Computed values

r²SCAN gives tetragonal MoTa5 (P4/mmm) a lattice constant a of 3.256 Å, a lattice constant c of 9.942 Å, a density of 15.77 g/cm³ and a mean distance to the nearest neighbour of 2.813 Å. SCAN+rVV10 gives SrCd2SnSi (I4mm) (remark: doubtful) a density of states within about 0.2 eV of the Fermi level of 0.241 states/eV per atom. PET-OMat-S (machine-learned potential) gives tetragonal CdPb4Se5 (I4/m) a volume of 28.8 Å³ per atom. DD-RSH-CAM+SOC gives Cd3Be2S4Se (R3m) a calculated band gap of 2.04 eV. SevenNet-0 (machine-learned potential) predicts that tetragonal silver gallium oxide (I-42d) (under uniaxial strain of -1.2% in the [110] direction) has a volume of 14.1 Å³ per atom. Experiment gives unstrained AgGaO2 (Pna21) a volume of 13.59 Å³/atom (293 K, diffraction). PBEsol gives γ-copper(I) iodide a calculated smallest direct gap of 1.166 eV. In experiments on it, the band gap is 3.0 eV (approximate). PBEsol gives monoclinic CdCu2GeTe2Se2 (C2) a volume of 25.2 Å³ per atom. LAK predicts that MnPd2Pb (Fm-3m) has a volume of 18.8 Å³ per atom. r²SCAN gives 2H-CuYO2 ((0001) in-plane biaxial strain of -1%) (remark: without LO-TO splitting) a highest zone-center phonon of 735 cm⁻¹. PET-OMat-S (machine-learned potential) gives trigonal lanthanum lutetium oxide (P3m1) (12 GPa) a volume of 13.5 Å³ per atom. PBEsol gives trigonal Pd9V2Ta (P-3m1) a Poisson's ratio (Hill average) of 0.298, a longitudinal speed of sound in a polycrystal of 5.421 km/s, a transverse speed of sound in a polycrystal of 2.906 km/s and an elastic Debye temperature of 396.4 K. PBEsol predicts that β-diniobium carbide (P-31m) has a resistivity from phonons at 300 K (in the basal plane) of 37.78 μΩ cm, a resistivity from phonons at 300 K (along c) of 29.10 μΩ cm, an electron-phonon coupling constant λ of 0.291 and an electrons' mean free path at 300 K of 6.399 nm. In the lab, Nb2C (hcp, P63/mmc) shows a resistivity of 65 μΩ cm (298 K).